RhIr₃Y₂ (R3̄m, rhombohedral) by LDA → mean atomic volume 17.2 Å3/atom
K₂SCl₆ (Fm3̄m, cubic) by MS0 → mean atomic volume 26.2 Å3/atom
Ta₃Zr₂Si₄ (P2₁/c, monoclinic) by PBEsol → mean atomic volume 16.2 Å3/atom
ordered Ti₂PdSi₀.₅Ge₁.₅ (Amm2, orthorhombic) by r2SCAN → mean atomic volume 15.5 Å3/atom
TiCsTe₂ (C2/c, monoclinic) by r2SCAN → mean atomic volume 42.8 Å3/atom
CdZn₄Sc₆Si (Cmmm, orthorhombic) by HSE06 → mean atomic volume 19.1 Å3/atom
ScNbO4 (C2/c) by MACE-MPA-0 (machine-learned potential) → mean atomic volume 11.5 Å3/atom
NiCoYbSi₂ (F222, orthorhombic) by MACE-MPA-0 (machine-learned potential) → mean atomic volume 15.0 Å3/atom
Mg4Co (C2/c) by EAM (force field) (remark: doubtful: it relaxed to a cell whose proportions differ from the given one's by over 8%) → mean atomic volume 20.9 Å3/atom
ordered W₀.₅Mo₀.₅S₀.₅Te₁.₅ (Pm, monoclinic) by r2SCAN+D3(BJ) → mean atomic volume 23.9 Å3/atom
SnCdO₃ (R3c, rhombohedral) by PBEsol → mean atomic volume 12.5 Å3/atom
LaNb2O6 (C2/m) by r2SCAN → mean atomic volume 14.2 Å3/atom
NbMgCaN₃ (C2, monoclinic) by optB88-vdW → mean atomic volume 14.2 Å3/atom
Sc₅SbAs₃S (Imm2, orthorhombic) by PBEsol → mean atomic volume 20.3 Å3/atom
MoVNbHfO₆ (R3, rhombohedral) by r2SCAN → mean atomic volume 11.6 Å3/atom
MnTiHfBa₃O₉ (P3m1, trigonal) by PET-OMat-S (machine-learned potential) → mean atomic volume 13.4 Å3/atom
In6P4SbAs (Pm) by PET-OMat-S (machine-learned potential) → mean atomic volume 28.5 Å3/atom
AuAg₃La₄Si₄ (Imm2, orthorhombic) by PBEsol → mean atomic volume 22.7 Å3/atom
ordered Mg₀.₅Zn₀.₅O (Pmma, orthorhombic) by PBEsol → mean atomic volume 9.5 Å3/atom
Al₂Pt₄YMg (R3̄m, rhombohedral) by r2SCAN → mean atomic volume 17.0 Å3/atom
Cs2RbKCd4P4 (C2/m) by PET-OMat-S (machine-learned potential) → mean atomic volume 31.9 Å3/atom
ordered ScZr₀.₅Ti₀.₅Co₂ (P4/mmm, tetragonal) by SevenNet-0 (machine-learned potential) → mean atomic volume 15.1 Å3/atom
CaNb2O6 (C2/m) by HSE06 → mean atomic volume 13.8 Å3/atom [experimental value: CaNb2O6 (Pbcn): volume = 12.41 Å³/atom (diffraction)]
Ag₄AuPd (C2/m, monoclinic) by PBEsol → mean atomic volume 16.3 Å3/atom